Calculated properties

Compound & Space group & observed & Functional & Result \\
\hline
cubic BaO$_{3}$Zr & - & - & G₀W₀@r2SCAN, before the exciton & calculated E$_{g}$ (G0W0, no excitonic correction) 5.16 eV \\
Ag$_{2}$TiZr$_{2}$ & I4/mmm & - & DFT-r2SCAN & ΔE$_{f}$ 0.0 eV/atom \\
BiLi$_{3}$ & P6$_{3}$/mmc & BiLi3 (Fm-3m): band gap 0.7 eV (thermal gap) & DFT-HSE06 & calculated energy gap 0.8 eV \\
KBaCd2Tl2 & P63/mmc & - & DFT-r2SCAN & modulus of rigidity 10 GPa; Young's modulus E 25 GPa \\
AuGdSb & P6$_{3}$/mmc & - & DFT-r2SCAN & negative of the reaction energy for N$_{2}$ uptake 2.68 eV per molecule; first-step gravimetric N$_{2}$ capacity 0.5 % \\
BiNa$_{2}$Tl & Fm$\bar{3}$m & - & DFT-PBE & ΔE$_{f}$ -0.3 eV/atom \\
RaBa2Cl6 & Immm & - & r2SCAN0 & calculated energy gap 7.7 eV \\
In$_{2}$LuRh$_{3}$ & P$\bar{3}$m1 & - & DFT-r2SCAN & ΔE$_{f}$ -0.8 eV/atom \\
Cs2Nb3Tc3S6 & Pm & - & PBEsol, quasi-harmonic to first order & mean linear thermal expansivity at 300 K calculated with the PBEsol functional 22.3 ×10⁻⁶ K⁻¹; thermodynamic Gruneisen parameter γ$_{th}$ from PBEsol at T = 300 K 0.97 \\
N$_{2}$Si & Pa$\bar{3}$ & - & DFT-PBE & crystallographic density D$_{x}$ 4.17 g/cm3; energy relative to competing phases 362 meV per atom; cohesive energy E$_{c}$ 5.50 eV/atom \\
As$_{2}$K$_{2}$Pd & Cmcm & - & DFT-r2SCAN & ΔE$_{f}$ -0.6 eV/atom \\
Mn$_{4}$O$_{5}$Sr & C2/c & - & r2SCAN+U & maximum magnetic moment on an individual atom 3.98 μB; magnetisation μ$_{0M}$ 0.00 T; energy by which FM order is favored over the best competing order -105 meV per magnetic atom \\
Rb2LiAsO4 & Cmc21 & volume 16.88 Å³/atom (diffraction) & DFT-r2SCAN & V/N 17 Å³ per atom \\
CdPbSe$_{2}$ & R$\bar{3}$m & - & r2SCAN+rVV10 & ΔE$_{f}$ -0.7 eV/atom \\
Co$_{2}$Ge$_{2}$Sc & I4/mmm & - & DFT-r2SCAN & modulus of rigidity 78 GPa; Young's modulus E 199 GPa \\
CaF$_{3}$Rb & P4/mmm & CaF3Rb (Pm-3m): volume 17.56 Å³/atom (diffraction) & DFT-HSE06 & V/N 18 Å³ per atom \\
AsCaRb & P4/nmm & - & DFT-HSE06 & calculated direct band gap 2.22 eV \\
BHTi & R$\bar{3}$m & - & DFT-PBE & crystallographic density D$_{x}$ 4.20 g/cm3; energy relative to competing phases 11 meV per atom; cohesive energy E$_{c}$ 5.37 eV/atom; total density of states (TDOS) at E$_{F}$ 0.18 per eV per atom \\
Cs2PdI5 & P4/mmm & - & r2SCAN+rVV10 & net magnetic moment μ 0.0 μB per atom \\
Mn2Si3 & P-4c2 & - & DFT-r2SCAN & calculated energy gap 0.0 eV \\
C$_{5}$H$_{10}$PN & Pm & - & r2SCAN+D4 & ΔE$_{f}$ -0.1 eV/atom \\
Li$_{7}$MgN$_{3}$ & R$\bar{3}$m & - & DFT-HSE06 & calculated energy gap 2.7 eV \\
BaLaLiO$_{6}$W & P1 & - & DD-r2SCANH with spin-orbit coupling & calculated energy gap 5.5 eV \\
Al$_{2}$Se$_{4}$Sr & I$\bar{4}$ & - & r2SCAN+rVV10 & crystallographic density D$_{x}$ 4.00 g/cm3; energy relative to competing phases 58 meV per atom; cohesive energy E$_{c}$ 4.30 eV/atom \\
Fe$_{2}$Mn$_{3}$OsPt$_{4}$ & P4/mmm & - & DFT-PBE & V/N 14 Å³ per atom \\
FeK$_{3}$O$_{9}$Te$_{2}$ & P$\bar{1}$ & - & DFT-r2SCAN & calculated energy gap 1.2 eV \\
MnCrI4 & P2/c & - & r2SCAN+U & transport spin polarization for the optimal current direction 0.0 %; maximal altermagnetic spin-splitting energy 0.00 eV; average altermagnetic spin splitting 0.000 eV; energy gain of the most stable altermagnetic configuration over the lowest non-altermagnetic one -0.8 meV per magnetic atom \\
BiKZn & P4/nmm & - & r2SCAN+rVV10 & crystallographic density D$_{x}$ 5.79 g/cm3; energy relative to competing phases 19 meV per atom; cohesive energy E$_{c}$ 2.06 eV/atom; total density of states (TDOS) at E$_{F}$ 0.153 per eV per atom \\
CoGa$_{5}$Hf & P4/mmm & - & DFT-r2SCAN & crystallographic density D$_{x}$ 8.88 g/cm3; energy relative to competing phases -20 meV per atom; cohesive energy E$_{c}$ 3.96 eV/atom; total density of states (TDOS) at E$_{F}$ 0.32 per eV per atom \\
NaSbS2 & Pna21 & - & HSE06+D3 & net magnetic moment μ 0.0 μB per atom \\
CuFe$_{3}$O$_{6}$ & R3 & - & r2SCAN+U & crystallographic density D$_{x}$ 5.46 g/cm3; energy relative to competing phases 21 meV per atom \\
As$_{3}$Mo$_{2}$ & C2/m & - & a learned potential, on a structure that the potential relaxed and DFT didn't & MLIP-relaxed volume (no DFT relaxation) 17.91 Å³ per atom; MLFF formation energy E$_{form}$ of the MLFF-optimised structure without DFT re-optimisation -0.152 eV/atom; MLIP energy above competing phases (MLIP-relaxed structure, no DFT relaxation) 171 meV per atom \\